Calculations on Nb2CAs MAX phase with PET-OMat, harmonic, on a structure that the potential relaxed and DFT didn't (remark: without LO-TO splitting) yield a highest zone-center phonon of 591 cm⁻¹. With BLYP, we obtain for perovskite NdGaO3 (remark: without LO-TO splitting) a highest zone-center phonon of 595 cm⁻¹. Calculations on 1T-VSe2 (P-3m1) with vdW-DF2 (remark: without LO-TO splitting) yield a highest zone-center phonon of 262 cm⁻¹. With B3LYP, we obtain for KF (Fm-3m) (remark: without LO-TO splitting) a highest zone-center phonon of 174 cm⁻¹. As measured, KF (Fm-3m) has a highest zone-centre phonon of 185.8 cm⁻¹.